First-principles data

Crystal  Space group  System  Functional  Remark  Result  experiment
K<sub>2</sub>MgGeSe<sub>4</sub>  I-42m  -  HSE06  -  length of lattice vector a 8.116 Å; lattice constant c 6.691 Å; ρ 3.700 g/cm^3; mean nearest-neighbour distance 2.647 Å; shortest interatomic distance 2.375 Å  -
CsK<sub>2</sub>Br<sub>3</sub>  P-3m1  -  r2SCAN  -  length of lattice vector a 4.812 Å; lattice constant c 11.96 Å; ρ 3.120 g/cm^3; mean nearest-neighbour distance 3.378 Å; mean bond length at the Cs site for 6-fold coordination 3.603 Å  -
BiSbTe<sub>3</sub>  P2<sub>1</sub>/m  -  r²SCAN+D3(BJ)  -  length of lattice vector a 7.517 Å; b-axis lattice constant 4.334 Å; lattice constant c 10.72 Å; ρ 6.978 g/cm^3; mean nearest-neighbour distance 3.018 Å; conventional unit cell angle β 103.4 degrees  -
Co7Ge3Si  P3m1  Fe substituting for Co (next to 6 Co, 2 Ge and 3 Si), 1 in 21  r2SCAN  -  length of lattice vector a 3.913 Å; lattice constant c 10.00 Å; average distance from the dopant site to its 11 nearest neighbors 2.494 Å; lattice volume change on a per-atom basis 0.371 %  -
Ca<sub>6</sub>YSe<sub>8</sub>  Fm-3m  -  r2SCAN  -  length of lattice vector a 11.83 Å  -
Hf<sub>2</sub>Zr<sub>3</sub>C<sub>2</sub>N<sub>3</sub>  R3m  boron replacing carbon (next to 3 Hf and 3 Zr), site fraction 1/8  r2SCAN  -  length of lattice vector a 3.270 Å; lattice constant c 40.05 Å; average distance from the dopant site to its 6 nearest neighbors 2.330 Å; lattice volume change on a per-atom basis 0.587 %  -
GaAlSb<sub>2</sub>  C222  -  r2SCAN  -  length of lattice vector a 6.154 Å; b-axis lattice constant 18.48 Å; lattice constant c 6.156 Å  -
MnAu<sub>4</sub>Al<sub>2</sub>  I4/mmm  copper replacing manganese, site fraction 1/4  PBEsol  -  length of lattice vector a 5.875 Å; lattice constant c 6.822 Å; average distance from the dopant site to its 12 nearest neighbors 2.763 Å; lattice volume change on a per-atom basis -0.604 %  -
TiTaSnTe<sub>6</sub>  P1  -  rVV10  -  length of lattice vector a 3.893 Å; b-axis lattice constant 6.494 Å; lattice constant c 11.06 Å; ρ 6.718 g/cm^3; mean nearest-neighbour distance 2.821 Å; mean bond length at the Ti site for 6-fold coordination 2.812 Å  -
NbO8Ru2W  Pmmm  -  r2SCAN  -  length of lattice vector a 2.939 Å; b-axis lattice constant 6.719 Å; lattice constant c 6.759 Å  -
YAlN<sub>2</sub>  Pna2<sub>1</sub>  -  HSE06  -  length of lattice vector a 5.959 Å; b-axis lattice constant 6.992 Å; lattice constant c 5.237 Å; ρ 4.380 g/cm^3; mean nearest-neighbour distance 1.973 Å; shortest interatomic distance 1.876 Å  -
RuCuZn<sub>2</sub>  -  thin film exposing the (110) face, around 8 Å in thickness  PBEsol  -  length of lattice vector a 4.160 Å; b-axis lattice constant 5.883 Å; mean nearest-neighbour distance 2.526 Å; z<sub>max</sub> − z<sub>min</sub> of the atomic positions 6.634 Å  -
La3NiAl5  P31m  -  r2SCAN  -  length of lattice vector a 7.243 Å; lattice constant c 4.540 Å  -
Ba<sub>2</sub>BiI  R-3m  -  r2SCAN  -  length of lattice vector a 5.138 Å; lattice constant c 24.93 Å  -
Y2BiSbO8  Cmmm  -  HSE06  -  length of lattice vector a 6.890 Å; b-axis lattice constant 7.214 Å; lattice constant c 6.617 Å; ρ 6.428 g/cm^3; mean nearest-neighbour distance 2.040 Å; shortest interatomic distance 1.941 Å  -
Mn3GaVSe8  R3m  -  PBEsol  doubtful  length of lattice vector a 7.133 Å; lattice constant c 16.86 Å  -
PdSnSe4  P2/m  -  r²SCAN+D3(BJ)  -  length of lattice vector a 5.590 Å; b-axis lattice constant 3.793 Å; lattice constant c 6.512 Å; ρ 6.509 g/cm^3; mean nearest-neighbour distance 2.560 Å; conventional unit cell angle β 91.40 degrees  -
Sr<sub>7</sub>Ag<sub>3</sub>  P6<sub>3</sub>mc  gold replacing silver, site fraction 1/12  r2SCAN  -  length of lattice vector a 11.28 Å; lattice constant c 7.343 Å; average distance from the dopant site to its 6 nearest neighbors 3.235 Å; lattice volume change on a per-atom basis -0.478 %  -
Cd<sub>4</sub>Hg<sub>3</sub>S<sub>6</sub>Se  P1  -  r2SCAN  -  length of lattice vector a 4.201 Å; b-axis lattice constant 9.369 Å; lattice constant c 10.28 Å  -
orthorhombic ytterbium trifluoride  -  -  PBEsol  -  length of lattice vector a 6.069 Å; b-axis lattice constant 6.759 Å; lattice constant c 4.624 Å; ρ 8.056 g/cm^3; mean nearest-neighbour distance 2.211 Å; shortest interatomic distance 2.161 Å  a = 6.218, b = 6.785, c = 4.431 Å (diffraction, on the paper's own axes), density = 8.168 g/cm³ (orthorhombic)
HgZnS<sub>2</sub>  -  thin film exposing the (11-20) face, roughly 8 angstroms thick, using the ordered phase's crystallographic axes  PBEsol  -  length of lattice vector a 6.852 Å; b-axis lattice constant 6.941 Å; mean nearest-neighbour distance 2.332 Å; z<sub>max</sub> − z<sub>min</sub> of the atomic positions 6.677 Å  -
ZrTi<sub>5</sub>N<sub>6</sub>  P4/mmm  -  r2SCAN  -  length of lattice vector a 3.051 Å; lattice constant c 12.90 Å  -
RbTlI<sub>2</sub>  R-3m  lead replacing thallium, site fraction 1/7  HSE06  -  length of lattice vector a 5.230 Å; lattice constant c 24.34 Å; average distance from the dopant site to its 6 nearest neighbors 3.547 Å; lattice volume change on a per-atom basis -0.463 %  -
La<sub>2</sub>Pt<sub>3</sub>Ga<sub>4</sub>Al  P-4m2  hafnium replacing lanthanum, site fraction 1/8  r2SCAN  -  length of lattice vector a 4.218 Å; lattice constant c 10.85 Å; average distance from the dopant site to its 16 nearest neighbors 3.286 Å; lattice volume change on a per-atom basis -1.877 %  -